Computed values

1. cubic strontium titanate, +1.5% equibiaxial strain in (001): GGA-PBEsol volume per atom 12 Å³/atom; vs experiment: unstrained SrTiO3 (Pm-3m): volume = 11.91 Å³/atom (diffraction)
2. anatase-type ZrO2 [I41/amd], +3% biaxial strain in the (001) plane: HSE06@PBE calculated electronic band gap 5.5 eV; vs experiment: unstrained ZrO2 (monoclinic, P21/c): band gap = 5.83 eV (direct)
3. orthorhombic V$_{2}$Ti$_{2}$HfN$_{5}$ [Immm], shear strain of +4.5% between the [100] and [001] directions: SevenNet-l3i5 (machine-learned potential) strain energy per atom 8.534 meV per atom, τ 6.334 GPa
4. rhombohedral magnesium silicon nitride (MgSiN$_{2}$) [R3m]: PW91 minimum optical phonon frequency ω$_{min}$ at the Γ point (imaginary modes negative) 188.0 cm^-1